According to GGA-PBEsol, Ge2BiSbS5 (Cm) has a directional harmonic mean hole mass ⟨1/mh*⟩⁻¹ of 0.319 m0.
According to GGA-PBEsol, a C dopant on a N site (CN) (site 4 of 6) in Ga2AlN3 (Cm) (with 8.33% carbon) has a unit cell dimension a of 16.57 Å, a b of 3.151 Å, a cell length c of 5.141 Å, a mean distance between the dopant and its 4 nearest neighbours of 1.962 Å and an atomic volume change ΔΩ/Ω0 of 1.080 %.
According to GGA-PBE, a Cu dopant on a Pt site (CuPt) in FePtNi (P3m1) (with 11.1% copper) has a D(E) averaged from about 0.4 eV below to about 0.4 eV above EF of 0.928 states/eV per atom, a DOS spin polarization near EF of -53.65 %, a total spin moment per cell of 33.78 μB and a maximum site-projected spin moment of 2.857 μB.
At the SevenNet-0+D3(BJ) (machine-learned potential) level, Ga2AlSb3 (P3m1) shows a V/N of 29.0 Å3/atom.
According to GGA-PBE, SnGe2 (P3m1) (remark: doubtful) has a D(E) averaged from about 0.4 eV below to about 0.4 eV above EF of 0.085 states/eV per atom.
At the GGA-PBEsol level, a (001) slab of FeSi-type ruthenium monosilicide (P213) (slab thickness = 4.7 Å) shows an E_surf of 2.30 J/m2.
At the GGA-PBE level, a (111) slab of L12 TaCo3 (slab thickness = 6.2 Å) shows a calculated band gap Eg of 0.00 eV.
According to PBEsol+D3(BJ), the (11-20) surface of Zn2SSe (P3m1) (7.9 Å film) (remark: doubtful: it includes the strain energy of another functional's geometry) has an E_surf of 0.72 J/m2.
Experiment gives TiN (Fm-3m) a volume of 9.51 Å³/atom (diffraction). According to PET-OMAD-S (machine-learned potential), titanium mononitride (I4/mmm) has a V/N of 9.3 Å3/atom.
According to PET-MAD-S 1.6 (machine-learned potential), a (11-20) slab of VBGe2 (P3m1) (slab thickness = 5.4 Å) has an E_surf of 0.64 J/m2.
According to PBE+D3(BJ), Si2CGe (P3m1) has a calculated band gap Eg of 0.00 eV.
At the GGA-PBE level, HfZrCN (Pmn21) shows a D(E) averaged from about 0.4 eV below to about 0.4 eV above EF of 0.329 states/eV per atom.
Experiment gives Sr2NiWO6 (tetragonal B-site ordered double perovskite, I4/m) an ordered moment of 1.9 μB (for Ni, 1.5 K, neutron powder diffraction). According to r²SCAN, cubic strontium nickel tungstate (Fm-3m) has a largest normal-mode wavenumber at the simulation cell's Brillouin-zone center of 864.7 cm-1 and a maximum site-projected spin moment of 1.688 μB.
According to r²SCAN, neutral antisite As on the P sublattice (AsP) in GaAlPAs (Pmm2) (32-atom supercell, referenced to the pure elements) (remark: doubtful: it includes the strain energy of another functional's geometry) has a ΔEf of 0.17 eV.
At the DFT-LDA level, a (010) slab of Ge5SSe2Te2 (Cm) (slab thickness = 6.0 Å) (remark: doubtful: it includes the strain energy of another functional's geometry) shows an E_surf of 0.52 J/m2.
At the LAK level, the neutral Ge vacancy (VGe) (site 1 of 15) in SnGe15 (P3m1) (Sn-rich case, periodic cell with 48 atoms) (remark: doubtful: it includes the strain energy of another functional's geometry) shows a ΔEf of 2.41 eV.
In the lab, NiTiO3 (R-3) shows an ordered moment of 2.2 μB (trigonal, for Ni, 4.2 K). According to LDA+U, ilmenite-type nickel(II) titanate has a maximum site-projected spin moment of 1.685 μB.
Experimentally, SnS2 (P-3m1) has a formation enthalpy of -153 kJ/mol. According to PET-MAD-S 1.6+D3(BJ) (machine-learned potential), 2H-tin(IV) sulfide has a formation energy of -0.60 eV per atom.
At the r²SCAN level, the neutral Mg vacancy (VMg) in MgZnO2 (P3m1) (36-atom simulation cell) shows a total spin moment per cell of 2 μB and a maximum site-projected spin moment of 0.287 μB.
At the PBE+rVV10L level, a (001) slab of C49 zirconium disilicide (slab thickness = 7.3 Å) (remark: doubtful: it includes the strain energy of another functional's geometry) shows an E_surf of 1.76 J/m2.
At the DFT-LDA level, CdGeHf2Cl12 (R-3m) (remark: doubtful) shows a directional harmonic mean hole mass ⟨1/mh*⟩⁻¹ of 2.997 m0.
At the revPBE level, TiTaSiGe (Pmn21) shows a D(E) averaged from about 0.2 eV below to about 0.2 eV above EF of 0.622 states/eV per atom.
According to GGA-PBE, a (001) slab of pyrite-type gold diantimonide (slab thickness = 6.8 Å) has an average nearest-neighbour interatomic distance of 2.752 Å and a minimum nearest-neighbour distance of 2.749 Å.
According to GGA-PBE, K6SO5 (P31m) has a V/N of 20.9 Å3/atom.
At the GGA-PBE level, a (001) thin film of cadmium metal (thickness ≈ 11 Å) shows a work function of 4.16 eV.
At the GGA-PBE level, a two-dimensional structure of Sn2PtSSe5 (Cm) (1L nanosheet) (remark: doubtful) shows a conduction band minimum below the vacuum level of 4.59 eV.
At the PET-OMAD-S (machine-learned potential) level, a (10-11) slab of CaZn2As2 (P-3m1) (slab thickness = 6.4 Å) shows an E_surf of 0.84 J/m2.
According to GGA-PBEsol, Y3ScB8 (P6/mmm) has a formation energy of -0.68 eV per atom.
According to GGA-PBEsol, a (001) slab of orthorhombic lithium magnesium nitride (slab thickness = 10.0 Å) has an E_surf of 1.87 J/m2.
At the GGA-PBEsol level, a neutral S interstitial in BeCdZn2S4 (P3m1) (32-atom cell) shows a maximum host-atom displacement of 1.116 Å.
According to PBE+D3(BJ), AgCu2Sn (P21/m) (remark: doubtful: it includes the strain energy of another functional's geometry) has a formation energy of 0.03 eV per atom.
At the HSE06@PBE level, a (100) slab of monoclinic sodium azide (slab thickness = 17.7 Å) shows a calculated Eg (direct) of 5.369 eV.